DFT results

rhombohedral ScBi2LaO6 (R3); GGA-PBE; density 7.258 g/cm³; mean distance to the nearest neighbour 2.213 Å; lattice constant a 6.039 Å; lattice constant c 15.16 Å; mean distance from the Sc site to its 6 nearest neighbours 2.176 Å
monoclinic Ta3LaO9 (C2/m), +2% uniaxial strain along [010], other dimensions held; r2SCAN meta-GGA; calculated band gap 2.7 eV; vs lab value: unstrained Ta3LaO9 (perovskite): band gap 3.87 eV
orthorhombic ReMo2WS8 (Pmm2); r2SCAN meta-GGA; density of states within about 0.4 eV of the Fermi level 0.227 states/eV per atom
trigonal InTlN2 (P3m1); GGA-PBEsol; lowest optical phonon at the zone centre (negative if imaginary) 42.78 cm⁻¹
orthorhombic GeSi2O6 (C222), +1% uniaxial strain along [100]; GGA-PBEsol; electron effective mass 0.54 electron masses
monoclinic Co3Li4OF8 (Cm), +2% biaxial strain in the (100) plane; r2SCAN meta-GGA; longest distance from F to its first shell of neighbours 2.214 Å; strain normal to the (100) plane -1.464 %
orthorhombic Al3PN2 (Cmc21); GGA-PBEsol; bulk modulus 151 GPa
monoclinic Mo2SeTe3 (P21/m), +3.38% shear strain between [001] and [010]; r2SCAN+D3(BJ); density of states within about 0.4 eV of the Fermi level 0.292 states/eV per atom; energy relative to the unstrained cell 1.624 meV/atom; shear stress 0.619 GPa
orthorhombic nickel monosilicide (NiSi) (Pmmn), +2.4% uniaxial strain along [010], other dimensions held; MACE-MPA-0 (machine-learned potential) (remark: doubtful: it relaxed to a cell whose proportions differ from the given one's by over 8%); energy relative to the unstrained cell 4.223 meV/atom; uniaxial stress, positive in tension 4.749 GPa
orthorhombic TaTiC2 (Pmmn), +0.8% uniaxial strain along [100]; r2SCAN+SOC; volume 11 Å³ per atom
tetragonal MoW3O12 (P4/mmm); SevenNet-0 (machine-learned potential) (remark: without LO-TO splitting); highest zone-center phonon 953 cm⁻¹
orthorhombic Zn4AgMn3 (Cmmm), on the lattice of Mn3CuZn4; DFT-LDA; magnetic moment 0.9 μB per atom
B2 LuAu; r2SCAN+rVV10; density of states within about 0.2 eV of the Fermi level 0.444 states/eV per atom; mean Fermi velocity 8.062 10⁵ m/s
cubic Laves phase V2Zr, -1.2% biaxial strain in the (001) plane; AM05; volume 16 Å³ per atom; vs lab value: unstrained V2Zr (Fd-3m): volume 17.09 Å³/atom (diffraction)
YNbO4 (Pmn21); GGA-PBE; calculated smallest direct gap 2.711 eV; vs lab value: YNbO4 (C2/c): band gap 4.4 eV (transmittance)
ceria (ceric oxide) (Fm-3m); GGA-PBEsol; formation energy -3.5 eV per atom; vs lab value: formation enthalpy -1089 kJ/mol (cerianite, 298.15 K)
BaAl2PbO6 (R32); GGA-PBE; volume 12 Å³ per atom
orthorhombic tin(II) oxide (SnO) (Cmc21), at 6 GPa; MACE-MPA-0+D3(BJ) (machine-learned potential); volume 16 Å³ per atom; vs lab value: SnO (Cmc21) at ambient pressure: volume 19.88 Å³/atom (diffraction)
BiSbO4 (P21/c), -3% biaxial strain in the (001) plane; HSE06@PBE; calculated band gap 2.8 eV
monoclinic Re2Nb2Se7Te (Pm); PBE+D3(BJ); volume 21 Å³ per atom
trigonal Sn2Al2Pd (P-3m1); DFT-LDA; formation energy -0.2 eV per atom
tetragonal tin(IV) oxide (SnO2) (P42/nmc), on the lattice of ZrO2; GW (G0W0 from PBEsol); calculated smallest direct gap 2.099 eV; vs lab value: unstrained SnO2 (P42/mnm): band gap 3.6 eV (300 K, optical)
orthorhombic MoTiSi4 (F222), +3% uniaxial strain along [001]; GGA-PBE; longest distance from Ti to its first shell of neighbours 3.226 Å; mean transverse strain -0.885 %
Pb3Se2Te (Immm), -2.4% uniaxial strain along [010]; GFN1-xTB (tight binding); energy relative to the unstrained cell 15.84 meV/atom; uniaxial stress, positive in tension -8.011 GPa
tetragonal VFeBa3O7 (I4mm); PBE+U; largest spin moment on one atom 4.160 μB
VSn3S8 (P2/m), -1.5% uniaxial strain along [100]; DFT-LDA; density of states within about 0.4 eV of the Fermi level 0.342 states/eV per atom; spin polarisation near the Fermi level 39.11 %; largest spin moment on one atom 0.688 μB
monoclinic Ti3ZrSi2Ge2 (Pm); GGA-PBE; density of states within about 0.2 eV of the Fermi level 0.389 states/eV per atom
Pt (Im-3m); r2SCAN meta-GGA; density of states at the Fermi level 0.922 states/eV per atom; mean Fermi velocity 7.440 10⁵ m/s
Ba2BiIrO6 (Fm-3m); GGA-PBE; largest spin moment on one atom 1.160 μB
rhombohedral TiMg2GeO6 (R3), +1.5% biaxial strain in the (0001) plane; GGA-PBEsol (remark: doubtful); hole mass (harmonic mean over directions) 1.226 m_e
rhombohedral Sn6GeSi9 (R3m), -1.5% uniaxial strain along [11-20]; GGA-PBEsol; energy relative to the unstrained cell 0.955 meV/atom; uniaxial stress, positive in tension -0.998 GPa
hexagonal NbFeS4 (P-6m2), spins alternating (0001) planes; PBE+D3(BJ); density of states within about 0.4 eV of the Fermi level 0.602 states/eV per atom; largest spin moment on one atom 1.560 μB; energy relative to the ferromagnetic start 7.00 meV per Fe atom